First-principles data

rhombohedral Co1 Ru1 Si4 (R-3m) | DFT (PBE) | density of states within about 0.4 eV of the Fermi level 0.428 states/eV per atom
monoclinic ordered SnS0.5Te0.25Se0.25 (Pm) | GW (G₀W₀@PBE) | theoretical band gap 0.8 eV
hexagonal Au1 Be1 Sb1 (P6_3mc) | PBEsol+D3(BJ) | energy of formation 0.1 eV per atom
rock-salt PbTe | DFT (PBEsol) | Poisson's ratio (Hill average) 0.247 | longitudinal speed of sound in a polycrystal 3.132 km/s | transverse speed of sound in a polycrystal 1.815 km/s | elastic Debye temperature 186.2 K [lab value: Poisson's ratio 0.27 (cubic, polycrystal, 293 K, isotropic average from single-crystal data), longitudinal speed of sound 2900 m/s (NaCl type), transverse speed of sound 1610 m/s (300 K, ultrasonic pulse-echo), Debye temperature 125 K (cubic, single crystal)]
ScNbO4 (P21) | DFT (PBEsol) | elastic Debye temperature 636.5 K
zinc-blende SiGe (F-43m) | MACE-MPA-0 (machine-learned potential) | volume 22 Å³ per atom
orthorhombic Ni1 Sn8 Zn1 (C222) | DFT (PBE) | volume 25 Å³ per atom
tetragonal ordered PbHf0.5Ti0.5O3 (P4/mmm), at 9 GPa | hybrid DFT (HSE06) | theoretical smallest direct gap 2.796 eV
trigonal Hf1 Se2 (P-3m1), at 2 GPa | DFT (PBEsol) | theoretical band gap 0.0 eV [lab value: Hf1 Se2 (CdI2 type, P-3m1) at ambient pressure: band gap 1.13 eV (indirect, optical absorption)]
tetragonal La1 Na1 O6 Pb2 (I-42m) | mBJ | mean electron mass 0.25 electron masses
orthorhombic C1 N3 Ti4 (Cmmm), -0.5% biaxial strain in the (100) plane | DFT (PBEsol) | volume 9 Å³ per atom
Ni2MgSn (Fm-3m) | PET-OMat-S (machine-learned potential) | volume 15 Å³ per atom [lab value: volume 14.17 Å³/atom (diffraction)]
Ca1 H4 Hg1 O4, ultrathin sheet | rVV10 | ionization potential 4.5 eV
B2 TiCu (Pm-3m) | DFT-LDA | volume 13 Å³ per atom [lab value: TiCu (P4/mmm): volume 14.08 Å³/atom (diffraction)]
monoclinic ordered Hf0.5Zr0.25Ti0.25Si (Pm), +1.5% shear strain between [010] and [001] | DFT (PBEsol) | mean distance to the nearest neighbour 2.537 Å | shortest distance from Hf to its first shell of neighbours 2.628 Å | longest distance from Hf to its first shell of neighbours 2.909 Å
trigonal ordered Hg0.5Zn0.5S (P3m1) | rev-vdW-DF2 (remark: doubtful: the gap is so narrow that the bands may be inverted) | mean electron mass 0.05 electron masses
BiSbTe3 (Cm), at 1 GPa | DFT-LDA (remark: doubtful) | density of states within about 0.2 eV of the Fermi level 0.070 states/eV per atom
NaCl-type NaBr, +0.75% biaxial strain in the (111) plane | GW (G₀W₀@PBE) | theoretical smallest direct gap 6.426 eV [lab value: unstrained NaBr (Fm-3m): band gap 7.7 eV (single crystal)]
hexagonal Cu1 O2 Sc1 (P-6m2) | DFT (PBE) | energy of formation -2.0 eV per atom
Heusler FeCo2Si, +1% biaxial strain in the (001) plane | DFT (PBE) (remark: doubtful) | density of states within about 0.2 eV of the Fermi level 0.757 states/eV per atom | spin polarisation near the Fermi level -52.47 %
tetragonal Cd1 Rb1 Sb1 (P4/nmm), -1.2% biaxial strain in the (001) plane | DFT (PBEsol) | theoretical band gap 0.0 eV
corundum-type In2O3 | DFT (PBEsol) (remark: without LO-TO splitting) | top optical phonon 589 cm⁻¹ [lab value: highest zone-centre phonon 590.3 cm⁻¹ (powder, room-temperature Raman scattering)]
orthorhombic ordered Sn0.75Si0.25O2 (Cmmm), at 15 GPa | DFT (PBE) | volume 11 Å³ per atom
Bi3 Sb1 Te6, ultrathin sheet, -1.2% uniaxial strain along a shortest lattice vector | DFT (PBE) | lattice constant a 4.336 Å | lattice constant b 7.639 Å | mean distance to the nearest neighbour 3.075 Å | height between the outermost atoms 7.582 Å | shortest distance from Te to its first shell of neighbours 2.974 Å | longest distance from Te to its first shell of neighbours 3.300 Å
tetragonal C1 Cu2 N2 (I4/mmm), -2.25% biaxial strain in the (100) plane | WC | energy relative to the unstrained cell 7.120 meV/atom | mean in-plane stress, positive in tension -3.979 GPa
orthorhombic H2 Sn1 Zr1 (Pmm2) | DFT (PBE) | volume 15 Å³ per atom
AuZnGa4 (Pmn21) | PET-OMat-S (machine-learned potential) | volume 18 Å³ per atom
Mn3Fe4Ni (C2/m) | DFT (PBEsol) | volume 11 Å³ per atom
PbBi2Te4, sheet | DFT (PBE) | ionization potential 5.5 eV
pyrophanite (MnTiO3) (R-3), -1.5% biaxial strain in the (0001) plane | rigid-ion Morse (force field) | volume 11 Å³ per atom [lab value: unstrained MnTiO3 (R-3): volume 10.89 Å³/atom (diffraction)]
rhombohedral Cu1 Fe1 O6 Sn2 (R3) | DFT (PBE) | energy of formation -1.2 eV per atom
Ni2SSe (P-6m2) | MACE-MPA-0 (machine-learned potential) | elastic constant C44 3.25 GPa